In experiments on unstrained AlSb (phase not stated), the band gap is 1.6 eV (indirect, approximate absorption edge, optical absorption). According to HSE06@PBE, wurtzite AlSb [P63mc] (-2.25% biaxial strain in the (10-10) plane, other dimensions held) has a calculated energy band gap of 1.44 eV.

According to PBE, NbZr2N3 [Immm] (on the lattice of Ti2NbN3) has a ⟨d_NN⟩ of 2.147 angstrom and a mean distance between the zirconium site and the 6 closest atoms of 2.157 angstrom.

Experimentally, TiZrO4 (Pbcn) has a refractive index of 2.2 (film, at 500 nm). At the PBEsol level, TiZrO4 [F-43m] (on the lattice of GeTiO4) shows a minimum optical phonon frequency ω_min at the Γ point (imaginary modes negative) of -280.9 cm-1, a relative permittivity ε_r (electronic contribution, averaged over directions) of 2.795, a n_avg (long-wavelength limit, mean over directions) of 1.672 and an optical birefringence (extraordinary minus ordinary) of 0.000.

According to LDA, Ir2Si [P63/mmc] (at 5 GPa) has a volume per atom of 13.1 Å^3/atom.

According to r2SCAN, Fe3SO6 [R3] (at 10 GPa) has an average DOS within approximately ±0.2 eV of the Fermi level of 0.549 states/eV per atom, a spin polarization near the Fermi level of -64.31 % and a largest local magnetic moment (spin contribution) of 3.845 μB.

At the PET-OMat-S (machine-learned potential) level, NiWTi2Si4 [Pm] shows a Hill shear modulus of 59.29 GPa and a polycrystalline Young's modulus (Hill) of 158.6 GPa.

At the PBEsol level, Pb2KPCl2 [P-6m2] (at 8 GPa) shows a unit cell dimension a of 3.842 angstrom, a c-axis length of 11.22 angstrom, a volumetric mass density of 6.427 g/cm³, a ⟨d_NN⟩ of 2.837 angstrom, a shortest Cl–neighbor distance in the first coordination shell of 2.884 angstrom and a maximum first-shell Cl–neighbour separation r_max of 3.039 angstrom.

According to PBE, Al9CuAg2 [P4/mmm] has an average DOS within approximately ±0.4 eV of the Fermi level of 0.370 states/eV per atom.

According to r2SCAN, AlLuLa2O6 [R3] has a unit cell dimension a of 5.635 angstrom, a c-axis length of 15.14 angstrom, a volumetric mass density of 6.888 g/cm³ and a ⟨d_NN⟩ of 2.064 angstrom.

According to PBE, FeSrOS [Pmmm] has a net spin moment of 0.80 μB/atom.

According to PET-OMat-S (machine-learned potential), HgCd3S2Se2 [Pm] has a volume per atom of 28.2 Å^3/atom.

Experiment gives HgS (P3221) at ambient pressure a volume of 23.55 Å³/atom (diffraction). At the LDA level, HgS [P3121] (at 2 GPa) shows a volume per atom of 19.5 Å^3/atom.

At the PET-OMat-S (machine-learned potential) level, Sn4SeSTe2 [P4/mmm] (remark: without LO-TO splitting) shows a highest-frequency Γ mode without LO–TO splitting of 94 cm-1.

According to r2SCAN+rVV10, TiS2 [P-3m1] (+2.4% uniaxial strain along [1-100]) has a minimum optical phonon frequency ω_min at the Γ point (imaginary modes negative) of 127.5 cm-1.

At the GW (G0W0 from PBE) level, WMoSeTe3 [P3m1] (+2.25% shear strain between [11-20] and [1-100]) (remark: doubtful) shows a calculated energy band gap of 0.98 eV.

According to r2SCAN, TiZr2Pb3O9 [Amm2] (-4.5% biaxial strain in the (100) plane) has a maximum first-shell Pb–neighbour separation r_max of 2.709 angstrom and a strain perpendicular to the (100) plane of 3.704 %.

At the MACE-MPA-0 (machine-learned potential) level, In4P3As [R-3m] (-2.4% biaxial strain in the (10-10) plane, other dimensions held) shows a strain-induced change in total energy of 14.58 meV/atom and a mean in-plane stress σ_∥ (positive = tensile) of -4.829 GPa.

At the revPBE level, a sheet of Sb2Te3 shows an E_vac − E_CBM of 4.33 eV.

At the r2SCAN level, YPb2NbO6 [P4/mmm] (on the lattice of ScPb2NbO6) (remark: doubtful) shows a hole effective mass m_h* harmonically averaged over directions of 0.670 m_0.

At the revTPSS level, MoWGeSi3 [P4mm] (-1% biaxial strain in the (001) plane) shows a calculated energy band gap of 0.00 eV.

Experimentally, unstrained H3TeCCl3 (P21/c) has a volume of 18.84 Å³/atom (diffraction). According to r2SCAN+D3(BJ), H3TeCCl3 [P21/c] (-2% uniaxial strain along [010]) has a volume per atom of 18.3 Å^3/atom.

According to PET-MAD-S 1.6 (machine-learned potential), MoTi5N6 [C2/m] has a volume per atom of 9.6 Å^3/atom.

According to SCAN, Co3Ti3Ge2Si [P-62m] has a spin polarization near the Fermi level of 8.39 % and a largest local magnetic moment (spin contribution) of 0.591 μB.

At the PBEsol level, Ag4ScKO4 [I-4m2] (at 10 GPa) shows a m_e* of 0.26 m_0.

Experiment gives unstrained ZnSe (F-43m) a static permittivity of 9.2 (300 K). According to PBEsol, ZnSe (+1% biaxial strain in the (001) plane) (remark: doubtful) has an ε(0) of 10.5.

According to r2SCAN+D3(BJ), CuSe [Pmmn] (on the lattice of CuTe) has a ⟨d_NN⟩ of 2.431 angstrom and a mean distance between the selenium site and the 4 closest atoms of 2.459 angstrom.

At the PBE level, a sheet of MoTiWS6 (+1% uniaxial strain in its plane, at right angles to a shortest lattice vector) shows a strain-induced change in total energy of 0.964 meV/atom and a σ_2D (uniaxial, tensile positive) of 1.074 N/m.

At the SevenNet-l3i5 (machine-learned potential) level, RbCs4F5 [C2/m] shows an E_f of -2.68 eV atom⁻¹.

At the r2SCAN level, hcp Cu (+2.4% biaxial strain in the (11-20) plane) shows a minimum optical phonon frequency ω_min at the Γ point (imaginary modes negative) of 86.02 cm-1.

According to PBE+D3(BJ), Mo4S4SeTe3 [Pm] (-0.5% biaxial strain in the (001) plane) has a m_e* of 0.66 m_0.

At the rev-vdW-DF2 level, TiF2Cl2 [Cmmm] (+1% biaxial strain in the (010) plane, other dimensions held) shows a calculated energy band gap of 1.20 eV.

According to PBEsol, K5RbCl6 [C2/m] (+0.75% biaxial strain in the (100) plane) has a maximum first-shell Cl–neighbour separation r_max of 3.222 angstrom and a strain perpendicular to the (100) plane of -0.808 %.